{"compound": "lead cobalt zinc sulfide (Pb₂CoZnS₄)", "space_group": "P4/mmm, #123", "system": "under 3 GPa pressure", "method": "HSEsol", "largest spin moment on one atom [μB]": 1.040}
{"compound": "wurtzite InSb", "space_group": "P63mc", "method": "PBE+D3(BJ)", "remark": "doubtful", "shear modulus (Hill average) [GPa]": 18.38, "Young's modulus (Hill average) [GPa]": 48.02, "elastic constant C11 [GPa]": 67.56, "elastic constant C12 [GPa]": 32.88, "elastic constant C13 [GPa]": 22.10, "elastic constant C33 [GPa]": 83.27, "measured": "InSb (F-43m): shear modulus = 22.1 GPa (isotropic average of measured elastic constants); InSb (zincblende, F-43m): Young's modulus = 61.9 GPa (isotropic polycrystal average)"}
{"compound": "tetragonal PbTiO₃", "space_group": "P4mm, #99", "system": "(100)-plane biaxial strain: +1.2%", "method": "GW (G0W0 from PBE)", "remark": "doubtful: the step to a band edge, which was taken from another method's bands, may not hold here", "computed band gap [eV]": 3.61}
{"compound": "potassium lithium zinc sulfide (KLiZnS₂)", "space_group": "I4̄m2, #119", "method": "PET-OMat-S (machine-learned potential)", "volume [Å³/atom]": 21.1}